GGA-PBE run on rhombohedral mercury manganese telluride HgMnTe2 (R3m, rhombohedral), cell parameters taken from CdMnTe2 finished: largest spin moment on one atom = 4.279 μB
GGA-PBEsol run on cubic Tb-Y-Ni compound TbYNi4 (F-43m, cubic), +1% biaxial strain parallel to (001) finished: volume = 14.7 Å³ per atom
GGA-PBEsol run on Sc2AlN3 (P-3m1) finished: theoretical band gap = 1.23 eV
r²SCAN run on γ-titanium monoaluminide (P4/mmm, tetragonal) finished: elastic constant C13 = 87.10 GPa, elastic constant C33 = 185.8 GPa, elastic constant C44 = 124.4 GPa, Poisson's ratio (Hill average) = 0.234, longitudinal speed of sound in a polycrystal = 7.643 km/s, transverse speed of sound in a polycrystal = 4.503 km/s; vs lab value: TiAl (γ, P4/mmm): Poisson's ratio 0.238
GGA-PBE run on rhombohedral LiSbTi2S6 (R3, rhombohedral) (remark: doubtful) finished: hole mass (harmonic mean over directions) = 1.405 m_e
SevenNet-l3i5 (machine-learned potential) run on orthorhombic scandium lead niobium oxide ScPb2NbO6 (Pmm2, orthorhombic) (remark: without LO-TO splitting) finished: highest zone-center phonon = 695 cm⁻¹
GGA-PBEsol run on rhombohedral LiAsSe2 (R-3m, rhombohedral) finished: theoretical band gap = 0.80 eV; vs lab value: LiAsSe2 (Cc): band gap 1.11 eV (powder)
PBE+D3(BJ) run on monoclinic W4S7Se (Pm, monoclinic) finished: lattice constant a = 5.485 Å, lattice constant b = 3.168 Å, lattice constant c = 12.23 Å, density = 8.118 g/cm³, mean distance to the nearest neighbour = 2.417 Å, β of the conventional cell = 90.02 °
GGA-PBEsol run on monoclinic indium gallium aluminum antimonide In2GaAlSb4 (Pm, monoclinic), +1.6% biaxial strain parallel to (100) finished: volume = 32.1 Å³ per atom
r²SCAN run on Zn4GeSi3N8 (P-4), +1.6% biaxial strain in the (110) plane finished: lattice constant c = 8.548 Å, density = 5.120 g/cm³, mean distance to the nearest neighbour = 1.836 Å, shortest distance from N to its first shell of neighbours = 1.755 Å, longest distance from N to its first shell of neighbours = 2.071 Å, strain normal to the (110) plane = -0.930 %
GGA-PBE run on tetragonal zirconium hafnium nitride ZrHfN2 (P4/mmm, tetragonal) (remark: without LO-TO splitting) finished: highest zone-center phonon = 511 cm⁻¹
GGA-PBEsol run on rhombohedral niobium aluminum carbide Nb5Al2C3 (R-3m, rhombohedral) (remark: doubtful) finished: density of states within about 0.2 eV of the Fermi level = 0.315 states/eV per atom
GGA-PBEsol run on rhombohedral scandium indium nitride Sc6InN7 (R-3m, rhombohedral), -2% biaxial strain parallel to (0001) finished: volume = 11.0 Å³ per atom
GGA-PBE run on CsCl-type CoFe (remark: without LO-TO splitting) finished: highest zone-center phonon = 253 cm⁻¹
PBE+U run on monoclinic barium magnesium nickel fluoride Ba2Mg2NiF10 (C2/m, monoclinic) finished: theoretical gap between filled and empty bands at the mesh's k-points, which can be wider than the band gap (0 if under 0.1 eV) = 5.82 eV
PBE+D3(BJ) run on chalcopyrite silver gallium disulfide (I-42d, tetragonal), I-42d symmetry prior to optimization finished: volume = 21.6 Å³ per atom; vs lab value: volume 21.30 Å³/atom (diffraction)